rhombohedral Bi2Se3 by PBE+D3 (remark: doubtful: it includes the strain energy of another functional's geometry) → ΔH_f -0.39 eV/atom; vs experiment: formation enthalpy -139.6 kJ/mol (powder, 298 K, EMF of concentration cells)
Sc2InN3 (space group No. 164), (10-10)-oriented surface, 5.6 Å thin film by DFT (PBEsol) → ionization potential (IP) 3.95 eV
ordered In0.5Ga0.5Te (space group No. 166), (11-20)-oriented surface, 8.5 Å thin film by r2SCAN meta-GGA → density of states within about 0.2 eV of the Fermi energy 0.353 states/eV per atom
MgAl2S2Se2 (space group No. 166), I-on-Se substitution, (0001) biaxial strain ε_∥ = -2.4% (ordered-cell indexing), 12.5% I by PBE+D3(BJ) (remark: doubtful: the moment doesn't fit the electron count, so bands are partly filled on this k-mesh) → total magnetization of the cell 0.779 Bohr magnetons, largest atomic spin magnetic moment 0.040 Bohr magnetons
2H-AlP, (10-10)-oriented surface, 6.7 Å thin film by PBE+D3(BJ) (remark: doubtful: it includes the strain energy of another functional's geometry) → surface energy γ 1.05 J/m^2
ε-Ag3Sn, In-on-Sn substitution, with 12.5% indium by DFT (PBE) → density of states within about 0.4 eV of the Fermi energy 0.279 states/eV per atom
Ga3AlP4 (space group P-4m2), As substituting for P (next to 4 Ga), 1 in 16 by HSE06@PBE → calculated widest gap in the density of states around E_F 2.177 eV, calculated energy gap between occupied and unoccupied states 2.177 eV
Au (space group No. 225) by DFT (PBEsol) → bulk modulus K 175 GPa; vs experiment: bulk modulus 165 GPa
OsRuB4 (space group No. 25), (110)-oriented surface, 4.9 Å thin film by DFT (PBEsol) → average nearest-neighbor distance ⟨d_NN⟩ 1.866 Å, film thickness (nucleus to nucleus) 3.130 Å, shortest nearest-neighbor distance 1.732 Å
Cs2Pt3Se4 (space group No. 69) by DFT-LDA → volume per atom 27.2 A^3/atom
AlB2P2As (space group No. 8), Si-on-P substitution (4-fold site), biaxially strained by +3% in the ordered crystal's own (10-10) plane, 1 out of 8 by DFT (PBEsol) → lattice parameter a 5.737 Å, unit-cell edge length b 3.445 Å, unit-cell parameter c 9.250 Å, ⟨d⟩ from the doped site to its 4 NNs 2.069 Å, ΔV/V (per-atom volumes) 0.994 %
rock-salt SrTe (space group No. 225), (110)-oriented surface, 11.7 Å thin film by DFT (PBEsol) → E_vac − E_CBM 2.69 eV; vs experiment: SrTe (Fm-3m): electron affinity 2.4 eV (temperature dependence of conductivity and thermionic emission)
TiNbO4 (space group No. 44), (100)-oriented surface, 5.9 Å thin film by DFT (PBEsol) (remark: doubtful: the average over energy may be far from the value at the Fermi level itself, and can even change the other way) → density of states within about 0.2 eV of the Fermi energy 0.573 states/eV per atom
β1-Ni3Si, Mn-on-Ni substitution, 1 out of 24 by DFT (PBEsol) → density of states within about 0.4 eV of the Fermi energy 0.559 states/eV per atom, spin polarisation in the vicinity of the Fermi level -16.53 %, total magnetization of the cell 4.168 Bohr magnetons, largest atomic spin magnetic moment 2.767 Bohr magnetons
diamond cubic Si (space group No. 227), neutral interstitial O atom, 54-atom host supercell, chemical potentials taken from the elemental phases by DFT (PBE) → defect formation energy -2.37 eV
SnSi5Ge5C (space group No. 6) by DFT (PBE) → density of states within about 0.4 eV of the Fermi energy 0.115 states/eV per atom
C40 TaSi2 (space group No. 180), (0001)-oriented surface, 4.4 Å thin film by DFT (PBE) → density of states within about 0.2 eV of the Fermi energy 0.609 states/eV per atom
GdPd2P2 (space group No. 139), (100)-oriented surface, 8.2 Å thin film by PBE+U → work function 4.01 eV
Pd5CdSe (space group No. 123) by LDA+SOC → density of states within about 0.4 eV of the Fermi energy 0.375 states/eV per atom
YMnAs2 (space group No. 129), (100)-oriented surface, 3.9 Å thin film by DFT (PBE) → density of states within about 0.2 eV of the Fermi energy 0.536 states/eV per atom, spin polarisation in the vicinity of the Fermi level -17.51 %, largest atomic spin magnetic moment 2.169 Bohr magnetons
MgHfTa2O8 (space group No. 3) by HSEsol → calculated widest gap in the density of states around E_F 5.353 eV, calculated energy gap between occupied and unoccupied states 5.353 eV
B11 ZrAg (space group P4/nmm) by DFT-LDA → volume per atom 18.9 A^3/atom; vs experiment: volume 19.85 Å³/atom (diffraction)
Li3TlTe3 (space group No. 221) by DFT (PBEsol) (remark: doubtful) → density of states within about 0.4 eV of the Fermi energy 0.371 states/eV per atom
ordered PbSe0.5S0.5 (space group No. 123), (110)-oriented surface, 9.2 Å thin film by DFT (PBE) → average nearest-neighbor distance ⟨d_NN⟩ 2.943 Å, film thickness (nucleus to nucleus) 6.066 Å, shortest nearest-neighbor distance 2.855 Å
ordered Si0.5Ge0.5O2 (space group No. 20) by revPBE (remark: doubtful: it includes the strain energy of another functional's geometry) → ΔH_mix relative to SiO2 (P41212) and GeO2 (P41212) 16.23 meV/atom
2H-NbSe2 by r2SCAN+D3(BJ) (remark: doubtful) → density of states within about 0.4 eV of the Fermi energy 0.695 states/eV per atom
ordered VCl1.5Br1.5, two-dimensional structure by LDA+U (remark: doubtful: the cells may differ in a second way, such as a distortion that only some of them made, so their differences needn't come from the stated change) → work function 6.31 eV
Ni4GeSi3 (space group Pm), neutral Si-on-Ge antisite, 32-atom cell by DFT (PBE) → density of states within about 0.4 eV of the Fermi energy 0.305 states/eV per atom
C, substitutional P in a sheet, with 3.12% phosphorus by DFT (PBE) → E_vac − E_CBM 4.19 eV
GaSe (space group P-6m2), Si substituting for Ga (site 2 of 2), 1 in 16 by r2SCAN+D3(BJ) → ΔE_sub 2.05 eV
A-type Y2O3, La-on-Y substitution, 1 out of 18 by HSE06 hybrid DFT → calculated widest gap in the density of states around E_F 5.745 eV, calculated energy gap between occupied and unoccupied states 5.745 eV; vs experiment: undoped Y2O3 (Ia-3): band gap 5.6 eV (approximate value)
Na4CuPdF8 (space group No. 2) by DFT (PBEsol) → bulk modulus K 40 GPa